Calculated properties

GaIn<sub>5</sub>Y<sub>6</sub>(100) [Cmmm, No. 65], slab thickness = 7.8 Å / DFT-LDA / density of states within about 0.2 eV of the Fermi energy 1.195 states/eV per atom
Ca<sub>2</sub>O<sub>4</sub>Sn [Pbam, No. 55], Pb-on-Ca substitution, substitution level 1/8 / HSE06 hybrid DFT / energy of substitution 4.94 eV
F<sub>6</sub>MgMnTl<sub>2</sub> [Fm-3m, No. 225], O-on-F substitution, substitution level 1/18 / SOGGA / cell spin magnetic moment 14 μ_B / maximum site-projected spin moment 4.550 μ_B
CaMgGe [Pnma], (100) surface, 18.5 Å film / MS-PBEl (remark: doubtful: it includes the strain energy of another functional's geometry) / surface energy 0.83 J m-2
IrRu<sub>5</sub>(10-10) [P-62m, No. 189], slab thickness = 8.1 Å / SCAN+rVV10 / density of states within about 0.2 eV of the Fermi energy 1.361 states/eV per atom
Al<sub>2</sub>AsIn<sub>3</sub>N<sub>4</sub> [Cm, No. 8], Pb-on-Al substitution (next to 1 N), substitution level 1/6 / OFR2 / density of states within about 0.4 eV of the Fermi energy 0.118 states/eV per atom
IrCu3 [P4/nmm], (100) surface, 5.4 Å film / SG4 / density of states within about 0.2 eV of the Fermi energy 0.802 states/eV per atom
Hg<sub>2</sub>Te<sub>7</sub>Zn<sub>5</sub> [Cm, No. 8] / r2SCAN meta-GGA / formation enthalpy -0.45 eV/atom
Ba<sub>3</sub>MnO<sub>6</sub>Sb<sub>2</sub>(10-10) [P-3m1, No. 164], slab thickness = 15.0 Å / DFT (PBEsol) / net magnetization 0.34 Bohr magnetons per atom
BiN<sub>2</sub>Sc<sub>4</sub>Sn [P-6m2, No. 187], neutral Sc-on-Bi antisite, 32-atom cell, μ<sub>i</sub> = μ<sub>i</sub>(pure element) / SevenNet-l3i5 (machine-learned potential) / formation energy E<sub>f</sub> 0.73 eV
Pb<sub>7</sub>STe<sub>6</sub> [C2/m, No. 12], Sn-on-Pb substitution (site 4 of 4), substitution level 1/21 / r2SCAN meta-GGA / a 7.893 angstrom / cell parameter along the b axis 4.559 angstrom / unit-cell parameter c 26.16 angstrom / mean dopant–neighbour distance over the 6 closest atoms 3.199 angstrom / relative variation of the volume per atom -0.379 %
AlSnTe [C2/m, No. 12] / r2SCAN+D3(BJ) / cell volume per atom 32.5 Å³ per atom
AuCrPd<sub>2</sub> [P4/mmm, No. 123], Pt-on-Au substitution, substitution level 1/8 / DFT (PBEsol) / energy of substitution -0.27 eV
PtS<sub>8</sub>Sn<sub>3</sub> [P-3m1, No. 164] / rVV10 / B<sub>0</sub> 41 GPa
HfRhRuZr [F-43m, No. 216] / HSE06 hybrid DFT / calculated E<sub>gap</sub> 0.00 eV
PbTe<sub>2</sub>(001) [Pnnm, No. 58], slab thickness = 11.8 Å / HISS+SOC / E<sub>vac</sub> − E<sub>CBM</sub> 4.39 eV
Ba<sub>2</sub>H<sub>2</sub>Se [P-3m1, No. 164], neutral H-site vacancy, 30-atom cell, μ<sub>i</sub> = μ<sub>i</sub>(pure element) / vdW-DF-C09 (remark: doubtful: it includes the strain energy of another functional's geometry) / formation energy E<sub>f</sub> 1.66 eV
Al<sub>2</sub>TiW<sub>5</sub> [P-4m2, No. 115] / HSE06 hybrid DFT / cell volume per atom 15.3 Å³ per atom
RhY<sub>2</sub>Zn<sub>6</sub> [P-3m1, No. 164] / DFT (PBEsol) / c<sub>33</sub> 134.3 GPa / c<sub>44</sub> 42.14 GPa / Poisson's ratio (Hill) 0.379 / speed of sound (longitudinal, polycrystalline) 4.232 km s⁻¹ / transverse sound velocity v<sub>t</sub> of the polycrystalline aggregate 1.866 km s⁻¹ / Debye temperature Θ<sub>D</sub> from the average sound velocity 244.0 K
ZrS [P4/nmm], W substituting for Zr, 1 in 16 / DFT (PBEsol) / density of states within about 0.4 eV of the Fermi energy 0.549 states/eV per atom
Cm<sub>3</sub>CdO<sub>4</sub> [R-3m, No. 166], neutral Cm-on-Cd substitution, 32-atom cell, μ<sub>i</sub> = μ<sub>i</sub>(pure element) / DFT (PBEsol) / formation energy E<sub>f</sub> -3.88 eV
Ag<sub>7</sub>Pd<sub>5</sub>SbSn<sub>3</sub> [Pm, No. 6], Pb-on-Ag substitution (site 6 of 7), substitution level 1/14 / r2SCAN+SOC / density of states within about 0.4 eV of the Fermi energy 0.355 states/eV per atom
ordered PbSe<sub>0.5</sub>Te<sub>0.5</sub> [C2/m, No. 12] / HSE06 hybrid DFT / calculated largest E<sub>g</sub> near the Fermi energy 1.002 eV / calculated energy separation between the highest filled and lowest empty states 1.002 eV [observed: PbSe0.5Te0.5 (alloy, Fm-3m): band gap 0.3 eV (300 K, optical gap)]
AlCo<sub>7</sub> [Fm-3m, No. 225], Rh-on-Co substitution (next to 12 Co), substitution level 1/28 / N12 / density of states within about 0.4 eV of the Fermi energy 1.439 states/eV per atom / spin polarization around the Fermi energy -54.14 % / cell spin magnetic moment 36.35 μ_B / maximum site-projected spin moment 1.474 μ_B